Calculated properties

Q: What does HSEsol give for cubic potassium manganese fluoride?
A: The bulk modulus B is 72 GPa.
Experimentally, KMnF3 (Pm-3m) has a bulk modulus of 64.89 GPa (perovskite, single crystal, 298 K, adiabatic, ultrasonic pulse).

Task: estimate the HISS result for anti-ReO3 copper nitride (structure relaxed at the r²SCAN level).
Answer: calculated smallest direct band-gap energy E_g,dir 1.96 eV
Experimentally, Cu3N (Pm-3m) has a smallest direct gap of 2.15 eV (film, deposited in pure N2 at 5.0 Pa, Tauc plot).

Task: estimate the OFR2 result for galena (lead sulfide) in Fm3̄m, #225.
Answer: rigidity modulus μ of the isotropic aggregate 32.9 GPa, isotropic Young's modulus 83.8 GPa, ν (polycrystalline) 0.273, elastic tensor component C11 150 GPa, elastic tensor component C12 17.2 GPa and elastic tensor component C13 17.2 GPa
When it is measured, the shear modulus is 27.9 GPa (isotropic average of measured elastic constants), the Young's modulus is 70.2 GPa (300 K, from measured sound speeds, ultrasonic pulse-echo), the Poisson's ratio is 0.28 (galena, isotropic mean value for mineral), the C11 is 127 GPa (galena, single crystal, 298 K) and the C12 is 29.8 GPa (cubic).

Q: What does rVV10 give for chalcopyrite zinc germanium arsenide?
A: The elastic tensor component C33 is 87.9 GPa, the elastic tensor component C44 is 45.7 GPa and the elastic tensor component C66 is 44.7 GPa.

Task: estimate the hybrid DFT (HSE06) result for delafossite AgInO2 in R-3m.
Answer: cell volume per atom 14.8 Å^3/atom
Experiment gives it a volume of 14.63 Å³/atom (diffraction).

Q: What does revTPSS give for M'-yttrium tantalate?
A: The cell volume per atom is 12.3 Å^3/atom.
Experiment gives it a volume of 12.22 Å³/atom (diffraction).

Task: estimate the revPBE result for manganese germanium diphosphide in I4̄2d, #122.
Answer: formation enthalpy -0.12 eV/atom

Task: estimate the LAK result for mercurous fluoride in I4/mmm, #139.
Answer: a 3.728 Å and cell parameter along the c axis 11.098 Å
Measurements on it find a = 3.67, c = 10.9 Å (D3_1 type).

Q: What does DFT-PBE give for Na2O in Fm-3m?
A: The cell volume per atom is 14.6 Å^3/atom.
Measurements on it find a volume of 14.25 Å³/atom (diffraction).

Task: estimate the RPBE result for O3-LiVO₂.
Answer: calculated band gap 0.00 eV

Q: What does r2SCAN+rVV10 give for olivine-type Cd2GeO4 in Pnma?
A: The a is 11.107 Å, the lattice constant b is 6.573 Å and the cell parameter along the c axis is 5.210 Å.
In the lab, Cd2GeO4 (Pnma) shows a = 11.12, b = 6.57, c = 5.19 Å (diffraction, on the paper's own axes).

Q: What does r2SCANh give for GdPdBi in F4̄3m, #216?
A: The formation enthalpy is -1.09 eV/atom.

Task: estimate the B3LYP result for Ti₂GeC MAX phase in P6₃/mmc, #194.
Answer: a 3.105 Å and cell parameter along the c axis 12.994 Å
Experiment gives it a = 3.078 Å (powder).

Task: estimate the revTPSS result for AuTeI in P2₁/c, #14.
Answer: formation enthalpy -0.06 eV/atom

Q: What does rev-vdW-DF2 give for barium zinc fluoride in Cmc2₁, #36?
A: The rigidity modulus μ of the isotropic aggregate is 24.7 GPa, the isotropic Young's modulus is 65.0 GPa, the ν (polycrystalline) is 0.313, the elastic tensor component C11 is 130 GPa, the elastic tensor component C12 is 44.0 GPa and the elastic tensor component C13 is 62.9 GPa.

Task: estimate the LAK result for indium hydroxide in R3̄, #148.
Answer: calculated smallest direct band-gap energy E_g,dir 3.69 eV
As measured, In(OH)3 (cubic, Im-3) has a band gap of 4.99 eV (powder, UV-vis diffuse reflectance).